Computed values

- Al2YLaO6 [R32], under uniaxial strain of +3.6% in the [11-20] direction, other dimensions fixed: vdW-DF-cx (remark: doubtful: the cells may differ in a second way, such as a distortion that only some of them made, so their differences needn't come from the stated change) average electron effective mass 1.20 m_0
- Al3Ga2Sb5 [Imm2], ε_biax = -1.5% in the (100) plane: r2SCAN average electron effective mass 0.17 m_0
- Zr2CaBaO6 [P4/mmm]: HSE06@PBE theoretical Eg (direct) 5.471 eV
- Zn6S5Te [Cm]: PET-OMAD-S (machine-learned potential) bulk elastic modulus 69 GPa
- TiGe [Fm-3m]: r2SCAN average volume per atom 17 Å3/atom
- CoKO2 [I-4], ε_biax = +0.75% in the (001) plane: PBE maximum local spin moment 2.168 μB, ΔE vs. the undeformed cell 0.345 meV atom⁻¹, average in-plane normal stress (+ tensile, − compressive) 0.564 GPa
- vacancy-ordered double perovskite SnCs2I6, under uniaxial strain of +2% in the [111] direction: WC average volume per atom 41 Å3/atom [measured: unstrained SnCs2I6 (Fm-3m): volume = 43.67 Å³/atom (293 K, diffraction)]
- CuGeO2 [P4/nmm]: MACE-MPA-0 (machine-learned potential) average volume per atom 15 Å3/atom